DFT results

ZnGaAl2 (P4/mmm) / r2SCAN+rVV10 / bulk modulus: 83 GPa
In4AsSe3 (Pm-3m) / r2SCAN, with independent particles / film's extinction coefficient k at 365 nm: 3.04 / film's refractive index n at 365 nm: 2.84
TiGeWO6 (Cmmm) / r2SCANh / calculated least direct gap: 1.26 eV / calculated band gap with spin-orbit coupling: 0.94 eV / density: 7.20 g/cm³ / energy above competing phases: 44 meV/atom
ScIr2In (Fm-3m), spin-orbit: if heavy / the Boltzmann equation for a metal (on r2SCAN's electron-phonon coupling, with PBEsol's spin-orbit correction) / phonon-limited resistivity at 300 K: 10.11 μΩ cm / phonon-limited resistivity at 300 K along the best direction in r2SCAN, with any correction for spin-orbit coupling: 10.11 μΩ cm / ratio of the highest to the lowest resistivity by direction in r2SCAN, with any correction for spin-orbit coupling: 1.00 / mean free path of electrons at 300 K in r2SCAN, with any correction for spin-orbit coupling: 58.5 nm / Drude lifetime of the electrons at 300 K in r2SCAN, with any correction for spin-orbit coupling: 79.3 fs / resistivity at 300 K of a square wire 8 nm wide in r2SCAN, with any correction for spin-orbit coupling: 76.5 μΩ cm
Nb3Si2B2 (Immm) / DFT-r2SCAN / density: 6.68 g/cm³ / energy above competing phases: 166 meV/atom / cohesive energy: 6.42 eV/atom / states at Fermi level: 0.39 per eV per atom
NaBa4Ga2B8O18Br3 (P42nm) / DFT-r2SCAN / calculated band gap: 4.1 eV
WTc (P42/mmc), (210) surface plane / DFT-r2SCAN / surface energy: 3.1 J/m²
Bi2GeTe4 (R-3m) / r2SCAN+rVV10 / lowest optical vibration: 30 cm⁻¹ / highest vibration at Γ, with the longitudinal shift: 155 cm⁻¹
Hf2Mo3Si (P63/mmc) / DFT-r2SCAN / formation energy: -0.4 eV per atom
NaLa2BiSeS (P-3m1), (01-14) surface plane / r2SCAN+rVV10 / surface energy: 0.5 J/m²
NaCaTiTaO6 (P21) / DFT-r2SCAN / formation energy: -3.2 eV per atom
Ba7SrCaSi12O15(CN2)6N8 (P1), gap: own, wavelength: 546, thickness: 500 / r2SCAN with independent particles and PBE0's gap, at long wavelengths / long-wave refractive index by independent particles: 1.73 / long-wave birefringence by independent particles: 0.201
K2TiTeO6 (Fm-3m) / DFT-r2SCAN / shear modulus: 124 GPa / Young's modulus: 301 GPa
chalcopyrite lithium indium sulfide (I-42d) / r2SCAN with the gap of HSE06, with independent particles / highest principal long-wave refractive index: 2.17 / energy of the single oscillator that stands for its dispersion: 6.6 eV
MnNi4Al3 (Im-3m) / DFT-r2SCAN / largest atomic moment: 3.63 μB / magnetisation: 0.00 T / size of the spin polarisation at Fermi level: 0.00 % / lead of parallel spins over the best other order: -17 meV per magnetic atom
3R-copper scandium oxide, temperature: 300 / Boltzmann equation in PET-MAD, on a structure that the potential relaxed and DFT didn't / mean lattice thermal conductivity at 300 K by the Boltzmann equation in a learned potential: 24.66 W/(m K) / lattice thermal conductivity in its best direction at 300 K by the Boltzmann equation in a learned potential: 36.19 W/(m K) / lattice thermal conductivity in its worst direction at 300 K by the Boltzmann equation in a learned potential: 18.90 W/(m K) / ratio of the best direction's lattice thermal conductivity to the worst's at 300 K by the Boltzmann equation in a learned potential: 1.91 / mean lattice thermal conductivity with one isotope of each element at 300 K by the Boltzmann equation in a learned potential: 25.23 W/(m K) / mean width of the phonons, as a share of their frequency, at 300 K by the Boltzmann equation in a learned potential: 1.50 %
Ag2MgSiTe4 (I-4) / r2SCAN+rVV10 / density: 5.26 g/cm³ / energy above competing phases: 18 meV/atom / cohesive energy: 3.18 eV/atom
Ca3YCu4O8 (I4/mmm) / DFT-r2SCAN / formation energy: -2.1 eV per atom
HgZnTe2 (P-4m2) / perturbation theory (r2SCAN) / electronic permittivity, as AMSET was given it: 10.6
Zr10Al9C16 (P63/mmc) / r2SCAN, with independent particles / film's extinction coefficient k at 248 nm: 1.72 / film's refractive index n at 248 nm: 2.80
NdCuSb2 (P4/nmm), (201) surface plane / DFT-r2SCAN / work function: 4.2 eV
AlGeSi3Te (R-3m) / DFT-HSE06 / calculated least direct gap: 1.80 eV
CaCo5O10 (C2/c), temperature: 300 / Boltzmann equation in r2SCAN+U (remark: without scattering by spins) / mean lattice thermal conductivity at 300 K by the Boltzmann equation in r2SCAN+U: 24.61 W/(m K) / lattice thermal conductivity in r2SCAN+U at 300 K in the worst direction: 2.12 W/(m K) / ratio of the lattice thermal conductivity in r2SCAN+U at 300 K in the best direction to that in the worst: 19.4
Zr2NTe2 (P-3m1) / DFT-r2SCAN / net magnetic moment: 0.0 μB per atom
IrBeB3 (Pmn21) / DFT-PBEsol / formation energy: -0.2 eV per atom
LiGaGeO4 (P4122) / DFT-HSE06 / volume: 10 Å³ per atom [lab value: LiGaGeO4 (R-3): volume 12.41 Å³/atom (diffraction)]
GeW2O6 (P42/mnm), temperature: 300 / Boltzmann equation in r2SCAN+U / mean width of the phonons, as a share of their frequency, at 300 K by the Boltzmann equation in r2SCAN+U: 1.14 % / share of the lattice thermal conductivity that is tunnelling between modes at 300 K by the Boltzmann equation in r2SCAN+U: 2.89 %
Ba4Nb2O9 (P321) / DFT-r2SCAN / calculated band gap: 4.1 eV
CdIn2SiAs4 (I-42m) / r2SCAN+rVV10 / lattice thermal conductivity in its best direction at 300 K by the Boltzmann equation in r2SCAN: 8.91 W/(m K)
Al2SeO6 (P-31m) / DFT-r2SCAN / net magnetic moment: 0.0 μB per atom
Hf4CN2 (C2/m) / DFT-r2SCAN / density: 13.19 g/cm³ / energy above competing phases: 102 meV/atom / cohesive energy: 7.47 eV/atom / states at Fermi level: 0.25 per eV per atom
NaInBiSb3 (Pnma), temperature: 600, bands: hse06, carriers: electrons, doping: 19 / strained cells' levels (r2SCAN, without spin-orbit coupling) / electrons' deformation potential: 2.7 eV